Simulation summary

With HSE06+D3, we obtain for C6H6N2O4S (Cc) (at 1.5 GPa) a volume of 9.4 Å³/atom. Measurements on C6H6N2O4S (Cc) at ambient pressure find a volume of 10.65 Å³/atom (291 K, diffraction).
With MS1, we obtain for Sc6In2CN (P4/mmm) a density of states within about 0.2 eV of the Fermi level of 0.372 states/eV per atom.
With optB86b-vdW, we obtain for Zr5Si2C3 (R-3m) a calculated band gap of 0.00 eV.
With DFT-PBEsol, we obtain for A15 V3Ga (spins alternating (111) planes) a calculated band gap of 0.00 eV. Experiment gives V3Ga (β, Cr3Si type, Pm-3n) a band gap of 0 eV (a metal, no gap).
With hybrid DFT (HSE06), we obtain for UPb3 (P4/mmm, no. 123) a density of states within about 0.4 eV of the Fermi level of 0.453 states/eV per atom and a largest spin moment on one atom of 2.839 μB. In experiments on UPb3 (Pm-3m), the ordered moment is 1.7 μB (for U, roughly).
With rVV10, we obtain for VMoS3Se (P3m1) a bulk modulus of 53 GPa.
Calculations on ordered ZnGeP0.5As1.5 (P1, no. 1) (P1 order) with DFT (r2SCAN) yield an energy relative to the C2 order of 42.21 meV/atom.
Calculations on Ti2MoNi (P4/mmm, no. 123) with EAM (force field) yield a lowest optical phonon at the zone centre (negative if imaginary) of 151.4 cm⁻¹.
Calculations on Sn6SiC (P3m1) with PET-MAD-S 1.6 (machine-learned potential) yield an energy of formation of 0.49 eV/atom.
Calculations on LaNiRuGe2 (I-4m2, no. 119) with DFT (r2SCAN) yield a lowest optical phonon at the zone centre (negative if imaginary) of 119.7 cm⁻¹.
Calculations on BiSbOTe2 (Cmc21) with DFT-PBEsol yield an energy of formation of -0.42 eV/atom.
With DFT (r2SCAN), we obtain for ordered In0.75Ga0.25P (I-42m, no. 121) (on the lattice of In3GaAs4) a bulk modulus of 43 GPa.
Calculations on PtPdNi2SiGe3 (Pm, no. 6) (-2.4% uniaxial strain along [001]) with rSCAN yield a density of states within about 0.2 eV of the Fermi level of 0.292 states/eV per atom.
Calculations on Sc4Ni6SiGe (P-3m1) with MACE-MPA-0 (machine-learned potential) yield a volume of 14.1 Å³/atom.
Calculations on Pd3Si4 (C2/m) with SevenNet-l3i5 (machine-learned potential) yield a shear modulus (Hill average) of 29.79 GPa, a Young's modulus (Hill average) of 82.99 GPa, a Poisson's ratio (Hill average) of 0.393, a longitudinal speed of sound in a polycrystal of 5.168 km/s, a transverse speed of sound in a polycrystal of 2.170 km/s and an elastic Debye temperature of 288.8 K.
With rev-vdW-DF2, we obtain for ordered MnSn0.5Ge0.5 (I4mm, no. 107) (+3% biaxial strain in the (001) plane, other dimensions held) a density of states within about 0.2 eV of the Fermi level of 0.864 states/eV per atom and a mean Fermi velocity of 1.289 10⁵ m/s.
With DFT-PBEsol, we obtain for CoPd3 (Cmmm, no. 65) a bulk modulus of 206 GPa.
Calculations on CoPd2IrGe8 (C2, no. 5) (at 6 GPa) with LAK yield a density of states within about 0.4 eV of the Fermi level of 0.256 states/eV per atom.
With SOGGA11, we obtain for UMo6S8 (R-3) (+3% biaxial strain in the (10-10) plane) a net moment of 0.13 μB/atom.
Calculations on NbCoAl (P-62m, no. 189) with SevenNet-l3i5 (machine-learned potential) (remark: doubtful: it relaxed to a cell whose proportions differ from the given one's by over 8%) yield a volume of 14.4 Å³/atom.
Calculations on ScOI (Pmmn, no. 59) with GLLB-SC yield a calculated band gap of 3.68 eV.
With PET-MAD-S 1.6 (machine-learned potential), we obtain for TaN (P-62m) an energy of formation of -1.30 eV/atom. When TaN (phase not stated) is measured, the formation enthalpy is -58.2 kcal/mol (298 K).
Calculations on WP2 (I4/mcm, no. 140) with SevenNet-l3i5 (machine-learned potential) yield an energy of formation of -0.30 eV/atom.
Calculations on PdAgZnTl (F-43m, no. 216) with DFT-PBEsol yield a density of states within about 0.2 eV of the Fermi level of 0.354 states/eV per atom, a mean Fermi velocity of 9.537 10⁵ m/s, a shear modulus (Hill average) of 7.48 GPa, a Young's modulus (Hill average) of 21.95 GPa, an elastic constant C11 of 112.5 GPa and an elastic constant C12 of 110.1 GPa.